Calculations on ordered Mg0.4Zn0.4Cd0.2O (No. 8) with DFT (r2SCAN) yield a cell volume per atom of 12.6 Å^3/atom.
Calculations on CS2Sc4 (No. 65) with HSE03 yield a cell volume per atom of 18.2 Å^3/atom.
With DFT (r2SCAN), we obtain for orthorhombic lanthanum yttriate (No. 62) (-2.4% (001) biaxial strain) a cell volume per atom of 14.9 Å^3/atom.
With DFT (r2SCAN), we obtain for ordered Mg0.5Zn0.5La2 (No. 123) a cell volume per atom of 31.4 Å^3/atom.
With MS1, we obtain for Cl2CuK (No. 122) a cell volume per atom of 24.8 Å^3/atom.
With r2SCAN+D3(BJ), we obtain for ordered InSi0.5Ge0.5S3 (No. 8) a cell volume per atom of 22.2 Å^3/atom.
Measurements on unstrained CoB (Pnma) find a volume of 7.86 Å³/atom (diffraction). Calculations on CoB (cobalt monoboride) (No. 62) (-1.5% (010) biaxial strain) with HSEsol yield a cell volume per atom of 7.2 Å^3/atom.
Calculations on InKO2 (No. 166) with r2SCAN+D4 yield a cell volume per atom of 14.4 Å^3/atom.
With r2SCAN+rVV10, we obtain for TlSe-type In0.5Ga0.5Te a cell volume per atom of 29.7 Å^3/atom.
Calculations on Ag4Pt5 (No. 139) with HISS yield a cell volume per atom of 15.9 Å^3/atom.
With hybrid DFT (HSE06), we obtain for half-Heusler RuTeZr (uniaxially strained by +1.6% along [111]) a cell volume per atom of 20.5 Å^3/atom.
With PET-MAD-S 1.6 (machine-learned potential), we obtain for Ta2WRu3 (Amm2) a cell volume per atom of 15.5 Å^3/atom.
With DFT (r2SCAN), we obtain for Al6AuCa (No. 123) a cell volume per atom of 19.8 Å^3/atom.
Calculations on GaKS4Sn (No. 82) (+0.75% (001) biaxial strain) with DFT (r2SCAN) yield a cell volume per atom of 28.6 Å^3/atom.
With hybrid DFT (HSE06), we obtain for BaPtBiO6 (P312) (+1% uniaxial strain along [11-20]) (remark: doubtful: the cells may differ in a second way, such as a distortion that only some of them made, so their differences needn't come from the stated change) a cell volume per atom of 16.3 Å^3/atom.
Calculations on Na2LaBiTeS3 (Pm) (+0.5% uniaxial strain along [001]) with MACE-MPA-0+D3(BJ) (machine-learned potential) yield a cell volume per atom of 26.0 Å^3/atom.